Calculated properties

rVV10 run on Co2Ga2Se5 in P-3m1, on the lattice of Mn2Ga2Se5 (remark: doubtful) finished: DOS spin polarization near EF = 55.39 %, magnetocrystalline anisotropy energy E_MCA (positive favors an easy axis) = -0.005 meV atom⁻¹
PBEsol run on Mo2VS4 in C2/m, +1.2% strain applied along the [001] axis finished: volume = 15.4 Å^3/atom; vs experiment: unstrained Mo2VS4 (C2/m): volume 16.03 Å³/atom (diffraction)
r2SCAN run on Ag2SrSi2 in I4/mmm, (001)-plane biaxial strain: +2% finished: density of states within about 0.2 eV of the Fermi energy = 0.310 states/eV per atom, E(ε) − E(0) = 5.496 meV atom⁻¹, ⟨σ∥⟩ (tension positive) = 2.182 GPa
r²SCAN+D3(BJ) run on Ga2STe2 in C2/m, +2.4% shear strain between [001] and [010] finished: theoretical energy gap = 1.13 eV
PET-OMat-S (machine-learned potential) run on Ir2LaGeSi in I4mm finished: shear modulus (VRH average) = 85.04 GPa, isotropic Young's modulus in the Voigt–Reuss–Hill (VRH) scheme = 210.5 GPa, C11 = 259.2 GPa, C12 = 104.1 GPa, C13 = 77.63 GPa, C33 = 187.6 GPa
HISS run on C22H14N2 in P2_1/c, at 4.5 GPa finished: theoretical energy gap = 2.73 eV
rev-vdW-DF2 run on MoS2 in R-3m finished: formation energy = -0.78 eV/atom; vs experiment: MoS2 (hexagonal, P63/mmc): formation enthalpy -275.7 kJ/mol (298 K)
r2SCAN run on MnCaF6 in R-3 finished: formation energy = -3.29 eV/atom
LDA run on SrSO3 in P2_1/m finished: average electron effective mass = 1.03 m_e
r2SCAN run on Al4La2Si4ON in P4/mmm, fixed La2Rh4Si4ON cell finished: theoretical energy gap = 0.00 eV
HSE06@PBE run on Al4CO4 in Cmc2_1, +1.5% strain applied along the [001] axis finished: theoretical Eg (direct) = 5.215 eV
PET-OMAD-S (machine-learned potential) run on NiCa4S6 in R-3c finished: incompressibility = 51 GPa
r2SCAN run on Mg2Ca2SiGe in Pmn2_1 finished: energy difference ΔE with respect to the Pmc21 ordered configuration = 0.048 meV atom⁻¹
HSE06 run on CaBa2As2 in Ibam finished: volume = 35.8 Å^3/atom
r2SCAN run on Ni2Y2Si in Immm finished: formation energy = -0.67 eV/atom
LDA run on AsCl3 in R-3 finished: lowest ω_opt(Γ) (< 0 if imaginary) = 60.69 cm^-1